| compound | space group | method | volume [Å^3/atom] | expt. |
|---|---|---|---|---|
| CaRa4Se5 | R-3m | r²SCAN+rVV10 | 36.5 | - |
| CeF6NaSr | P3 | r²SCAN+U | 13.9 | - |
| Y2Ag3MgSe6 | C2/m | DFT-r2SCAN | 23.7 | - |
| Li2O3Rh | Fddd | DFT-r2SCAN | 8.8 | - |
| CsCuK2O2 | I4/mmm | DFT-r2SCAN | 22.4 | - |
| Ga3Y5 | C2/m | DFT-r2SCAN | 26.2 | Ga3Y5 (P4/ncc): volume = 25.85 Å³/atom (diffraction) |
| Eu2ZnGa | Fm-3m | DFT-r2SCAN | 25.9 | - |
| Ca3MgSr4 | P4/mmm | DFT-r2SCAN | 46.6 | - |